Computed values

| Formula | Space group | System | Method | Remark | Result | lab value |
|---|---|---|---|---|---|---|
| SnZnF$_{6}$ | Pm | -1.5% isotropic strain within the (100) plane | PET-OMAD-S (machine-learned potential) | - | volume 12.7 Å^3/atom | unstrained SnZnF6 (R-3): volume = 13.55 Å³/atom (diffraction) |
| TaBiO$_{4}$ | I4$_{1}$/amd | uniaxially strained by -2% along [001] | PBEsol | - | mean transverse normal strain 0.659 % | - |
| LaSc$_{3}$N | Pm$\bar{3}$m | - | MACE-MPA-0 (machine-learned potential) | - | ΔE$_{f}$ -0.48 eV/atom | - |
| AlAg | P$\bar{6}$m2 | - | PW91 | - | mean density of states in a window of roughly ±0.2 eV centred on E$_{F}$ 0.259 states/eV per atom; Fermi-surface average of v$_{F}$ 10.22 10⁵ m/s | - |
| CuCo | R$\bar{3}$m | - | MACE-MPA-0 (machine-learned potential) | - | lowest zone-centre optic mode frequency (negative when imaginary) 119.5 cm⁻¹ | - |
| AlGaZn | P4mm | - | PET-MAD-S 1.6 (machine-learned potential) | doubtful: it relaxed to a cell whose proportions differ from the given one's by over 8% | volume 17.0 Å^3/atom | - |
| Pt$_{3}$W | I4/mmm | -2.25% isotropic strain within the (001) plane | r²SCAN | - | lowest zone-centre optic mode frequency (negative when imaginary) 110.9 cm⁻¹ | - |
| WMoO6 | - | sheet | LDA | doubtful: the gap is so narrow that the bands may be crossed or inverted | calculated minimum direct band gap 0.908 eV | - |
| In2AlSb3 | P3m1 | - | PBE | - | ΔE$_{f}$ -0.13 eV/atom | - |
| SnTiSr$_{2}$O$_{6}$ | P4/mmm | - | HSE06 | - | calculated band gap 4.22 eV | - |
| ordered Si$_{0.5}$Ge$_{0.25}$Sn$_{0.25}$ | R3m | - | PBE | - | unit cell dimension a 4.114 Å; lattice constant c 20.34 Å; volumetric mass density 4.135 g/cc; average nearest-neighbor distance ⟨d$_{NN}$⟩ 2.475 Å; minimum first-shell coordination distance d$_{min}$ of Ge 2.416 Å; largest Ge–ligand distance in the first coordination shell 2.593 Å | - |
| Al$_{3}$GaZn$_{2}$O$_{8}$ | Cm | - | HSE06@PBE | - | calculated minimum direct band gap 4.064 eV | - |
| ordered Mg$_{0.25}$Zn$_{0.75}$O | Cm | pressurized to 2.5 GPa | PBEsol | - | unit cell dimension a 11.73 Å; b 3.238 Å; lattice constant c 5.577 Å; volumetric mass density 5.067 g/cc; average nearest-neighbor distance ⟨d$_{NN}$⟩ 1.958 Å; minimum first-shell coordination distance d$_{min}$ of Zn 1.956 Å | - |
| TiNb$_{2}$O$_{6}$ | P$\bar{3}$m1 | - | LDA | - | mean density of states in a window of roughly ±0.2 eV centred on E$_{F}$ 0.713 states/eV per atom; spin polarisation of the electronic states near the Fermi level 65.75 %; highest spin moment of any atom 0.609 μB | - |
| Ge$_{5}$C | P$\bar{6}$2m | - | PBE | - | lowest zone-centre optic mode frequency (negative when imaginary) 60.18 cm⁻¹ | - |
| CuAlCl4 | P2/m | +2.4% uniaxial strain along [100], other dimensions held | HSE06 | doubtful: it includes the strain energy of another functional's geometry | strain energy -4.323 meV per atom | - |